DFT results

θ-Al13Fe4 (C2/m, No. 12) / r2SCAN+D3 / Fe spin moment: 1.24 μB
potassium tetrasilicate (P63/m, No. 176) / r2SCAN+D4 / formation energy from the elements: -2.9 eV atom⁻¹ [measured: K2Si4O9 (β): formation enthalpy -4330.4 kJ/mol (298 K)]
double perovskite barium gadolinium niobate (I4/m, No. 87) / r2SCAN+D4 / cell volume per atom: 15 Å^3/atom [measured: volume 15.33 Å³/atom (diffraction)]
zinc-blende gallium phosphide / PBE0 / cell volume per atom: 20 Å^3/atom [measured: volume 20.24 Å³/atom (diffraction)]
inverse spinel magnesium ferrite (Imma, No. 74) / PBE+D3 (remark: D3 may have made this false) / bulk modulus K: 162 GPa [measured: MgFe2O4 (spinel, Fd-3m): bulk modulus 170.5 GPa (300 K, powder XRD equation of state)]
B33 NiZr / HSE06 / characteristic Debye temperature Θ: 293 K [measured: Debye temperature 270 K (CrB type)]
YMnO3 (P63cm) / r2SCAN+U / magnetic moment: 0.3 μB/atom [measured: YMnO3 (hexagonal, P63cm): saturation moment per atom 0.04 μB (in a saturating field, average per Mn over oxygen-deficient strained film on Al2O3 with coexisting ferromagnetic and antiferromagnetic regions, SQUID magnetometry)]
CdEr2S4 spinel / BLYP / cell volume per atom: 26 Å^3/atom [measured: volume 24.42 Å³/atom (diffraction)]